Compound & Symmetry & Case & experiment & Method & Remark & Result \\
\hline
IrMnNiTa & Pmmm, No. 47 & same cell size and shape as VMnIrNi & - & optB86b-vdW & - & magnetic moment 0.43 μB per atom \\
BaBeGeO4 & Cm, No. 8 & - & - & DFT (LDA) & - & formation energy from the elements -2.77 eV/atom \\
Au2MgSi2Ti & P-6m2, No. 187 & - & - & DFT-r2SCAN & - & ρ 8.636 g/cm3; mean distance to the closest neighbouring atom 2.563 Å; lattice constant a 4.111 Å; unit-cell edge length c 6.860 Å; ⟨d⟩ from the Ti site to its 14 NNs 2.957 Å \\
thortveitite-type indium pyrosilicate & - & +2% [001] uniaxial strain & unstrained In2Si2O7 (C2/m): volume 11.89 Å³/atom (300 K, diffraction) & DFT-PBEsol & - & atomic volume 12.1 Å³/atom \\
BaFSbSr & P4/nmm, No. 129 & - & - & PET-MAD-S 1.6 (machine-learned potential) & - & elastic constant C44 9.24 GPa; VRH Poisson's ratio 0.330; longitudinal acoustic velocity (polycrystalline average) 3.226 km/s; shear sound speed (polycrystalline) 1.625 km/s; Debye temperature (elastic) 170.9 K \\
Ga4S7Sr & C2/c, No. 15 & - & - & r2SCAN+D4 & doubtful & hole conductivity effective mass (directional harmonic mean) 1.200 m_0 \\
BeMgZn2Te4 & P-42m & - & - & DFT-HSE06 & - & hole conductivity effective mass (directional harmonic mean) 0.431 m_0; G_H 23.21 GPa; isotropic Young's modulus in the Voigt–Reuss–Hill (VRH) scheme 60.12 GPa; largest normal-mode wavenumber at the simulation cell's Brillouin-zone center 415.1 cm-1; ΔE_mix vs. P-43m BeZn3Te4 and P-43m BeMg3Te4 10.36 meV atom⁻¹; VRH Poisson's ratio 0.295 \\
LaCoH6 & R-3m & - & - & PET-OMat-S (machine-learned potential) & without LO-TO splitting & highest optical phonon frequency at Γ 1894 cm-1 \\
AlGaTe3 & Cc, No. 9 & - & - & DFT (LDA) & - & atomic volume 29.8 Å³/atom \\
Cu2GePSr & I4mm, No. 107 & - & - & DFT-PBEsol & - & room-temperature resistivity 15.2 micro-ohm cm \\
AgTiZr & I4mm, No. 107 & - & - & DFT-r2SCAN & - & lattice constant a 3.124 Å; unit-cell edge length c 11.77 Å; ρ 7.138 g/cm3; mean distance to the closest neighbouring atom 2.869 Å; shortest Ti nearest-neighbour distance 2.825 Å; longest Ti bond length in the first coordination shell 3.124 Å \\
SiZn2Zr & P4/mmm, No. 123 & same cell size and shape as TiZn2Si & - & vdW-DF2 & - & density of states N(E) averaged over approximately E_F ± 0.2 eV 0.299 states/eV per atom; mean Fermi velocity ⟨v_F⟩ 7.305 10⁵ m/s; isotropically averaged Drude plasma energy 5.986 eV; in-plane Drude plasma frequency 6.238 eV; ω_p ∥ c 5.446 eV; orientation-averaged ρλ product 12.81 10⁻¹⁶ Ω m² \\
BaF8Pb2Ra & P4/mmm, No. 123 & - & - & PET-MAD-S 1.6 (machine-learned potential) & - & shear sound speed (polycrystalline) 1.858 km/s; Debye temperature (elastic) 232.5 K \\
chalcopyrite zinc tin diarsenide & - & under uniaxial strain of -2.4% in the [001] direction, other dimensions fixed & - & vdW-DF2 & doubtful: differences from other cells or methods may come from unequal k-meshes, smearings or other settings & lowest zone-center optical phonon frequency (negative if imaginary) 52.72 cm-1 \\
CLaN2O2Y & P3m1, No. 156 & - & - & HISS+SOC & doubtful & hole conductivity effective mass (directional harmonic mean) 5.849 m_0 \\
MoZr3 & Cmmm, No. 65 & - & - & PET-OMAD-S (machine-learned potential) & - & atomic volume 19.9 Å³/atom \\
Cu4S7SeSn2Zn2 & Pm, No. 6 & - & - & DFT-PBEsol & - & formation energy from the elements -0.47 eV/atom \\
GeSi & P3m1, No. 156 & pressurized to 4.5 GPa & - & PET-OMAD-S (machine-learned potential) & - & lowest zone-center optical phonon frequency (negative if imaginary) 51.56 cm-1 \\
Pb3Se4 & C2/m, No. 12 & - & - & DFT-HSE06 & - & calculated VBM–CBM gap 0.00 eV \\
AsZr2 & I4/mmm, No. 139 & -1% [001] uniaxial strain & - & DFT-HSE06 & - & calculated VBM–CBM gap 0.00 eV \\
CaPb4S5 & I4/m, No. 87 & - & - & DFT-r2SCAN & - & lattice constant a 9.376 Å; unit-cell edge length c 5.925 Å; ρ 6.561 g/cm3; mean distance to the closest neighbouring atom 2.893 Å; mean S–neighbor distance (6 nearest neighbors) 2.965 Å \\
WIr5 & Cmmm & - & - & optB86b-vdW & - & density of states N(E) averaged over approximately E_F ± 0.2 eV 0.667 states/eV per atom \\
AlCoIrZr & F-43m, No. 216 & - & - & DFT-PBEsol & without LO-TO splitting & highest optical phonon frequency at Γ 287 cm-1 \\
S3TeZr2 & P3m1, No. 156 & - & - & rVV10 & - & atomic volume 25.1 Å³/atom \\